PbHg3ZnTe5 [R3m] by SOGGA11 → E_form -0.29 eV atom⁻¹
La2Ir2Au [Immm] by HSE03 → theoretical energy gap 0.00 eV
SrLaPd4As4 [Cmmm] by r2SCAN → volume per atom 19.7 Å³ per atom
Ta4Pd5Au [Cmmm] by PBEsol → compression modulus 215 GPa
In6BP4As3 [R3m] by PBEsol → lowest zone-center optical phonon frequency (negative if imaginary) 28.12 cm^-1
half-Heusler TiIrSb [F-43m], -1.2% uniaxial strain along [110] by DD-RSH-CAM → theoretical energy gap 1.50 eV; vs expt.: unstrained TiIrSb (F-43m): optical gap 2.4 eV (diffuse reflectance)
Sr2SH2 [P-3m1], on the lattice of Ba2SH2 by HSE06 → average nearest-neighbor distance ⟨dNN⟩ 2.820 Å, mean distance d_avg of the 4 nearest atoms from the Sr site 2.763 Å
CdIn2S4 [I-42m] by TM → theoretical energy gap 1.51 eV; vs expt.: CdIn2S4 (Fd-3m): band gap 2.35 eV (single crystal, room-temperature optical absorption)
GaAl2Bi3 [Pmn21] by PBEsol → G_Hill 20.67 GPa, Young's modulus (Voigt–Reuss–Hill average) 53.39 GPa, Voigt-Reuss-Hill Poisson ratio ν_VRH 0.291, longitudinal sound velocity vl (polycrystalline) 3.287 km/s, vt (polycrystal) 1.783 km/s, θD^el 186.7 K
In6Se3S [Pm] by r2SCAN → density ρ 6.002 g/cm3, average nearest-neighbor distance ⟨dNN⟩ 2.826 Å, lattice constant a 7.006 Å, unit cell dimension b 4.059 Å, unit-cell parameter c 9.602 Å, lattice angle β of the conventional cell 103.9 degrees
RuCu2Al2 [Cm] by HSE06 → near-Fermi-level density of states (DOS, window half-width ≈ 0.2 eV) 0.198 states/eV per atom
CsRb2InCl6 [R3] by PET-OMat-S (machine-learned potential) → compression modulus 13 GPa
wurtzite CdS, +2% uniaxial strain along [11-20] by r2SCAN → ⟨ε⊥⟩ -0.752 %
Y3LuAl4 [Im-3m] by PET-OMat-S (machine-learned potential) → compression modulus 65 GPa
In5Al2As5Sb2 [R3m] by PBEsol → elastic stiffness coefficient c44 23.14 GPa, Voigt-Reuss-Hill Poisson ratio ν_VRH 0.295, estimated Vickers hardness (empirical correlation) 3.901 GPa, longitudinal sound velocity vl (polycrystalline) 4.131 km/s, vt (polycrystal) 2.227 km/s, θD^el 242.7 K
Mg2ScSn [P4/mmm], +1.2% biaxial strain in the (001) plane by SG4 → lowest zone-center optical phonon frequency (negative if imaginary) 143.0 cm^-1